Calculated properties

With SevenNet-0 (machine-learned potential), we obtain for tetragonal AgCsCl2 a formation energy from the elements of -1.31 eV atom⁻¹.

With LDA, we obtain for Al2NP [P3m1] a formation energy from the elements of -0.86 eV atom⁻¹.

Calculations on a sheet of MoReS4 [Pmma] (1 layer) with LDA (remark: doubtful: it includes the strain energy of another functional's geometry) yield a formation energy from the elements of -0.74 eV atom⁻¹.

In the lab, ZrN (Fm-3m) shows a formation enthalpy of -87 kcal/mol, or -1.89 eV/atom (298 K). With SevenNet-0 (machine-learned potential), we obtain for rock-salt ZrN a formation energy from the elements of -1.71 eV atom⁻¹.

Calculations on TiSiN2O [Cc] with PBEsol yield a formation energy from the elements of -1.79 eV atom⁻¹.

In the lab, Ca3SiO5 (R3m) shows a formation enthalpy of -2929 kJ/mol (hatrurite, 298 K). With MACE-MPA-0 (machine-learned potential), we obtain for rhombohedral Ca3SiO5 [R3m] a formation energy from the elements of -3.15 eV atom⁻¹.

With PBE+D3(BJ), we obtain for CuSr2O4 [I4/mmm] (remark: doubtful: it includes the strain energy of another functional's geometry) a formation energy from the elements of -1.89 eV atom⁻¹.

With PET-OMat-S (machine-learned potential), we obtain for InAl4 [I4/mmm] a formation energy from the elements of 0.09 eV atom⁻¹.

Calculations on MnFeTe2 [P-4m2] with LDA yield a formation energy from the elements of 0.02 eV atom⁻¹.

Calculations on Ti3CN2 [P-3m1] with LDA (remark: doubtful: it includes the strain energy of another functional's geometry) yield a formation energy from the elements of -1.84 eV atom⁻¹.

With r2SCAN, we obtain for Sc2AgNaTe3Se [P4/mmm] a formation energy from the elements of -1.08 eV atom⁻¹.

With PET-OMat-S (machine-learned potential), we obtain for WSiC2 [P3m1] a formation energy from the elements of 0.31 eV atom⁻¹.

Calculations on SnSi5GeC5 [Cm] with PBE yield a formation energy from the elements of 0.27 eV atom⁻¹.

Experimentally, TiO2 (phase not stated) has a formation enthalpy of -939.7 kJ/mol (298.15 K). With PBE, we obtain for TiO2 [P3221] a formation energy from the elements of -3.03 eV atom⁻¹.

With PET-OMat-S (machine-learned potential), we obtain for PdNiCoRuSi8 [R3m] a formation energy from the elements of -0.34 eV atom⁻¹.

With PET-MAD-S 1.6 (machine-learned potential), we obtain for Sn4Au3CuMg4 [P-43m] a formation energy from the elements of -0.39 eV atom⁻¹.

With PET-MAD-S 1.6 (machine-learned potential), we obtain for BaCaF2Cl2 [Imma] a formation energy from the elements of -3.56 eV atom⁻¹.

Experiment gives HfTiO4 (orthorhombic alpha-PbO2 type, disordered, Pbcn) a formation enthalpy of -2034 kJ/mol (powder, 298 K, oxide-melt solution calorimetry with tabulated oxide enthalpies). With PBE, we obtain for ordered Hf0.5Ti0.5O2 [P-421m] (remark: doubtful: it includes the strain energy of another functional's geometry) a formation energy from the elements of -3.27 eV atom⁻¹.

With LDA, we obtain for In2GaBAlSb5 [C2] (remark: doubtful: it includes the strain energy of another functional's geometry) a formation energy from the elements of 0.07 eV atom⁻¹.

With r2SCAN, we obtain for BiNaS2 [R-3m] (remark: doubtful: it includes the strain energy of another functional's geometry) a formation energy from the elements of -0.88 eV atom⁻¹.

With PBEsol, we obtain for ordered In0.2Ga0.8As [R3m] a formation energy from the elements of -0.27 eV atom⁻¹.

When NbLiO3 (R3c) is measured, the formation enthalpy is -1342 kJ/mol (rhombohedral, powder, 298 K, oxide melt solution calorimetry with thermochemical cycle). Calculations on ferroelectric NbLiO3 with PBE (remark: doubtful: it includes the strain energy of another functional's geometry) yield a formation energy from the elements of -2.61 eV atom⁻¹.

Calculations on PdNiPt2Ir4Si8 [Cm] with r2SCAN (remark: doubtful: it includes the strain energy of another functional's geometry) yield a formation energy from the elements of -0.71 eV atom⁻¹.

Calculations on Zr3N2 [R-3c] with PBEsol yield a formation energy from the elements of -1.62 eV atom⁻¹.